Simulation summary

Crystal & Symmetry & Functional & Theoretical electronic band gap [eV] & measured \\
\hline
lithium technetium oxide (Li$_{5}$TcO$_{6}$) & C2/m & HSE06 & 2.6 & - \\
scandium neptunium nitride (Sc$_{5}$NpN$_{6}$) & C2/m & HSE06 & 0.0 & - \\
FrRb2PtO2 & Pnnm & HSE06 & 1.6 & - \\
TlIn2TiBr6 & P-1 & HSE06 & 2.1 & - \\
ZnCr$_{2}$Se$_{2}$S$_{2}$ & F$\bar{4}$3m & HSE06 & 1.9 & - \\
Cs2CaMnF6 & Fm-3m & HSE06 & 6.0 & - \\
rodolicoite (ferric phosphate) & - & HSE06 & 4.2 & - \\
RbCaPbF7 & Cmcm & HSE06 & 5.1 & - \\
barium indate (Ba$_{2}$In$_{2}$O$_{5}$) & Pmm2 & HSE06 & 1.7 & Ba2In2O5 (Ima2): optical gap = 2.94 eV (at an unstated temperature, by diffuse reflectance spectroscopy, on a polycrystal) \\
RbLi6IrO6 & R-3m, #166 & HSE06 & 1.7 & - \\
FePd & Pmma & r²SCAN & 0.0 & - \\
C6H14N4S2 & P-1 & HSE06 & 5.6 & - \\